When Ba3IrBi (Cmcm) is calculated with r²SCAN+rVV10, the volume per atom is 37.9 Å³ per atom.
When rutile-type ZrO₂ is calculated with DFT-HSE06, the volume per atom is 12.8 Å³ per atom. In experiments on ZrO2 (P21/c), the volume is 11.74 Å³/atom (diffraction).
When TiZnLi₂O₄ (#31) is calculated with r²SCANh, the volume per atom is 11.0 Å³ per atom.
We ran DFT-r2SCAN on Al₃Te₅ (#14) and found that its volume per atom is 33.3 Å³ per atom.
We ran DFT-r2SCAN on Pa3Tc2RuSn3 (P-62m) and found that its volume per atom is 21.0 Å³ per atom.
We ran r²SCAN+rVV10 on SnO (P31c) and found that its volume per atom is 18.9 Å³ per atom. As measured, SnO (P4/nmm) has a volume of 17.48 Å³/atom (diffraction).
When Au₃Ag₃Ge₄Si₆P₁₂ (#160) is calculated with DFT-r2SCAN, the volume per atom is 18.9 Å³ per atom.
When BeSiP2 (C222) is calculated with DFT-r2SCAN, the volume per atom is 16.7 Å³ per atom.
When Mn₂SmO₅ (#55) is calculated with r²SCAN+U, the volume per atom is 11.3 Å³ per atom.
We ran r²SCAN+rVV10 on AlFeNaH₆ (#149) and found that its volume per atom is 8.7 Å³ per atom.
When SrCu2O2 (I41/amd) is calculated with r²SCAN+U, the volume per atom is 14.5 Å³ per atom.
We ran vdW-DF3-opt2 on GaSiSbTe (P-6m2) and found that its volume per atom is 29.5 Å³ per atom.